DFT results

formula & space group & case & method & remark & result & lab value \\
\hline
monoclinic ordered Mg₀.₅Cd₀.₂₅Zn₀.₂₅O & Pm & - & HSE06 hybrid DFT & - & calculated widest band gap in the vicinity of the Fermi level 2.776 eV; calculated energy gap between occupied and unoccupied states 2.776 eV & - \\
ecandrewsite (ZnTiO₃) & - & Hf_Zn, Hf doping level: 12.5% & r2SCAN meta-GGA & - & calculated widest band gap in the vicinity of the Fermi level 3.171 eV; calculated energy gap between occupied and unoccupied states 0.096 eV & undoped ZnTiO3 (R-3): band gap = 3.06 eV \\
tetragonal YScAs₂O₈ & I4̄m2 & V_As⁰ (site 2 of 2), 36-atom host supercell & DD-RSH-CAM & doubtful & calculated widest band gap in the vicinity of the Fermi level 2.487 eV & - \\
monoclinic La₂MoO₆ & P2₁/c & Heᵢ⁰, 36-atom host supercell & r2SCAN0 & - & calculated widest band gap in the vicinity of the Fermi level 4.943 eV; calculated energy gap between occupied and unoccupied states 4.943 eV & undoped La2MoO6 (I-42m): band gap = 3.65 eV (powder, absorption edge from reflection spectrum) \\
trigonal K₃BiAs₆Se₁₂ & P3̄ & V_As⁰, 44-atom host supercell & HSE06 hybrid DFT & - & calculated widest band gap in the vicinity of the Fermi level 1.002 eV; calculated energy gap between occupied and unoccupied states 1.002 eV; net spin magnetisation per cell 1 μB; largest local magnetic moment (spin contribution) 0.287 μB & - \\
stannite Cu₂CdGeSe₄ & I4̄2m & Au_Cu, Au doping level: 25% & HSE06 hybrid DFT & - & calculated widest band gap in the vicinity of the Fermi level 0.687 eV; calculated energy gap between occupied and unoccupied states 0.687 eV & undoped Cu2CdGeSe4 (α, stannite type, I-42m): band gap = 1.29 eV \\
monoclinic ordered In₀.₄Ga₀.₄Al₀.₂N & Cm & As_N (next to 2 Ga and 2 In), substituted fraction x = 1/25 & r2SCAN+D3(BJ) & - & calculated widest band gap in the vicinity of the Fermi level 0.774 eV; calculated energy gap between occupied and unoccupied states 0.774 eV & - \\
orthorhombic AgC₄N₃ & Ima2 & Ge_C (site 3 of 3), substituted fraction x = 1/32 & HSE06+D3(BJ) & - & calculated widest band gap in the vicinity of the Fermi level 2.023 eV; calculated energy gap between occupied and unoccupied states 1.665 eV & - \\